Computed values

Compound & Space group & Case & measured & Method & Remark & Result \\
\hline
CoAl2 & P-3m1 & Ga incorporated on the Al sublattice (GaAl), doped with 25% gallium & - & DFT-LDA & - & near-Fermi-level density of states (DOS, window half-width ≈ 0.4 eV) 0.684 states/eV per atom; spin polarization near the Fermi level -7.10 %; net magnetic moment of the simulation cell (spin only) 0.542 μ_B; largest single-site spin moment (m_max) 0.333 μ_B \\
(110)-oriented Na3Cu2F5 surface & I4/mmm & 4.8 Å slab & - & GGA-PBEsol & - & VBM depth below vacuum 4.10 eV \\
(11-20)-oriented TaNbN2 surface & P-6m2 & 4.4 Å slab & - & GGA-PBE & - & work function Φ 4.00 eV \\
Ni4CuAl5 & P4/m & neutral Ni vacancy, 30-atom cell, from the pure elements & - & GGA-PBEsol & - & E_f 1.15 eV \\
WPSb & Cmc21 & - & - & GGA-PBEsol & - & near-Fermi-level density of states (DOS, window half-width ≈ 0.2 eV) 0.260 states/eV per atom \\
M'-type YTaO4 & - & neutral O interstitial (O_i), 24-atom host supercell & - & GGA-PBE & - & largest displacement magnitude among host-lattice atoms 0.933 Å \\
Sc3Al2N5 & C2/m & - & - & PET-MAD-S 1.6 (machine-learned potential) & - & cell volume per atom 10.1 Å^3/atom \\
(001)-oriented MnP-type RhGe surface & - & 6.5 Å slab & - & GGA-PBEsol & - & avg. NN distance rNN 2.434 Å; vertical distance between the film's topmost and bottommost nuclei 5.517 Å; minimum distance between any two atoms 2.432 Å \\
Mn2CoNi & P4/mmm & (110) surface, 6.1 Å film & - & GGA-PBEsol & - & work function Φ 4.73 eV \\
Li3Cd & Fm-3m & (110) surface, 13.9 Å film & - & DFT-LDA & - & computed VBM–CBM gap 0.00 eV \\
InTe & P-6m2 & ultrathin sheet, 2 ML & - & SCAN & - & electron affinity χ 4.01 eV \\
Cd3CoSe4 & Amm2 & - & - & RPBE & - & magnetization M 0.38 Bohr magnetons per atom \\
InS & P63/mmc & sheet, 1 layer & - & HSE06@PBE & - & electron affinity χ 4.26 eV \\
HfTiSO & P3m1 & neutral O vacancy defect (VO), 36-atom host supercell & - & GGA-PBEsol & doubtful & net magnetic moment of the simulation cell (spin only) 0.197 μ_B; largest single-site spin moment (m_max) 0.026 μ_B \\
(010)-oriented GeSi2N4 surface & P21/m & 7.4 Å slab & - & HSE06@PBE & - & VBM depth below vacuum 6.71 eV \\
(11-20)-oriented AgTaO3 surface & R-3c & 10.9 Å slab & - & GGA-PBEsol & - & electron affinity χ 3.80 eV \\
SnS2 & - & neutral S vacancy defect (VS) in a sheet, 36-atom host supercell & - & HSE & - & electron affinity χ 4.83 eV \\
WGeSi & - & (100)-oriented film, ca. 8 Å thick, outermost germanium exchanged for titanium & - & GGA-PBE & - & work function Φ 4.16 eV \\
cubic BaSnO3 & Pm-3m & - & longitudinal speed of sound 6373 m/s (ceramic, 95% dense, ultrasonic pulse-echo), transverse speed of sound 3.81 km/s (at 95% of the theoretical density, at room temperature, by ultrasonic pulse-echo, on a sintered polycrystal), Debye temperature 522 K (polycrystal, 95% dense, from elastic constants, ultrasonic pulse-echo sound speeds) & r²SCAN & - & longitudinal acoustic velocity (polycrystalline average) 6.426 km/s; isotropic aggregate VS 3.790 km/s; elastic Debye temperature θD 517.0 K \\
Y2BiO2 & I4/mmm & neutral Y interstitial (Y_i), 25-atom host supercell & - & r²SCAN & - & near-Fermi-level density of states (DOS, window half-width ≈ 0.4 eV) 0.165 states/eV per atom \\
beta-BeO & - & neutral O vacancy defect (VO), 32-atom host supercell & - & GGA-PBEsol & - & average outward displacement of the defect's nearest neighbors -0.049 Å; largest displacement magnitude among host-lattice atoms 0.064 Å \\
NbW & Cmmm & (100) surface, 11.2 Å film & - & GGA-PBEsol & - & surface formation energy 3.67 J/m2 \\
(110)-oriented ScAlN2 surface & P4/mmm & 8.6 Å slab & - & HSE & - & computed direct gap Eg,dir 2.515 eV \\
(11-20)-oriented In2GaP3 surface & P3m1 & 4.1 Å slab & - & PET-OMAD-S (machine-learned potential) & - & surface formation energy 0.59 J/m2 \\